MgScZnIn [F-43m] by PET-OMat-S (machine-learned potential) -> formation enthalpy -0.25 eV atom⁻¹
Sc3AlO6 [C2/m], neutral Al-on-Sc antisite (6-fold site), 40-atom cell, from the pure elements by r2SCAN+rVV10 (remark: doubtful: it includes the strain energy of another functional's geometry) -> defect formation energy 1.32 eV
tetragonal Au$_{3}$Ag$_{2}$ [P4/m], (110)-oriented surface, 13.5 Å film by DFT-LDA -> E$_{vac}$ − E$_{F}$ 4.68 eV
monoclinic Sr$_{3}$Au$_{4}$Cu$_{2}$ [C2/m], Mn incorporated on the Cu sublattice, 1 in 6 by BEEF-vdW (remark: doubtful: it includes the strain energy of another functional's geometry) -> energy of substitution 0.92 eV
monoclinic Sc$_{3}$SiTe$_{2}$ [C2/m], Sn incorporated on the Si sublattice, 1 in 6 by WC -> electronic DOS in a window of about ±0.4 eV centered on the Fermi energy 0.424 states/eV per atom
monoclinic Hf$_{3}$Nb$_{3}$TiC$_{7}$ [Cm], neutral Nb-on-Hf antisite defect (site 3 of 3), 42-atom cell by OFR2 -> electronic DOS in a window of about ±0.4 eV centered on the Fermi energy 0.273 states/eV per atom
TiIr2In [P4/mmm], (110) surface, 6.3 Å film by HSE -> calculated E$_{g}$ 0.00 eV
trigonal Ti$_{2}$Sn$_{2}$SSe$_{7}$ [P3m1] by r2SCAN+D3(BJ) -> unit-cell edge length a 3.681 angstrom, lattice constant c 24.38 angstrom
galena (PbS) [Fm-3m] by r2SCAN+rVV10 -> volume 26.2 Å3/atom [measured: volume 25.98 Å³/atom (200 K, diffraction)]
orthorhombic RuAl$_{2}$ [Fddd], (010)-oriented surface, 8.0 Å film by HSE (remark: doubtful) -> E$_{vac}$ − E$_{F}$ 4.92 eV
AsP, Ge incorporated on the As sublattice in a sheet, 12.5% Ge by GGA-PBEsol -> EA 4.96 eV
cubic strontium hexafluorogermanate [Fm$\bar{3}$m] by r2SCAN+rVV10 -> volume 18.4 Å3/atom